When LiAuI4 (P21/c) is measured, the volume is 33.09 Å³/atom (diffraction). According to r2SCAN+D4, LiAuI4 (space group P21/m) has an atomic volume of 36 Å3/atom. According to r²SCAN, V$_{5}$IrSi$_{2}$ (space group C2) has an atomic volume of 13 Å3/atom. According to r2SCAN+U, K2ZnMnF6 (space group P4/mmm) (remark: the magnetic order is undecided) has a maximum on-site magnetic moment of 4.20 μB, a saturation magnetic polarisation J$_{s}$ of 0.00 T and an energy gain of the FM state over the most stable alternative spin configuration of -26 meV per magnetic atom. According to r2SCAN+rVV10, NaIn$_{4}$Br$_{5}$ (space group Amm2) has an atomic volume of 30 Å3/atom. According to r²SCAN, KSmPdO$_{3}$ (space group C2/m) has a formation energy of -2.2 eV atom⁻¹. At the HSE06 level, CaCO$_{3}$ (space group R32) shows a calculated VBM–CBM gap of 7.0 eV. At the HSE06 level, Ba$_{2}$SiP$_{4}$ (space group I$\bar{4}$2d) shows a calculated E$_{g}$^dir of 1.93 eV. At the PBEsol level, SmAu2Ge2 (space group I4/mmm, #139) shows a theoretical density of 11.65 g cm⁻³ and an electronic DOS g(E$_{F}$) of 0.26 per eV per atom.